DFT results

In the lab, Co (Fm-3m) shows a volume of 11.17 Å³/atom (diffraction). When Co (Fm-3m) (ferromagnetic) is calculated with PBE, the volume per atom is 11.0 Å^3/atom.
We ran r2SCAN on ordered AlP₀.₂₅As₀.₇₅ (Amm2) and found that its volume per atom is 22.3 Å^3/atom.
We ran vdW-DF-C09 on GaBP₂ (R3m) and found that its volume per atom is 16.0 Å^3/atom.
In the lab, Mn (I-43m) shows a volume of 12.20 Å³/atom (diffraction). We ran PET-OMat-S (machine-learned potential) on Mn (Im-3m) and found that its volume per atom is 11.3 Å^3/atom.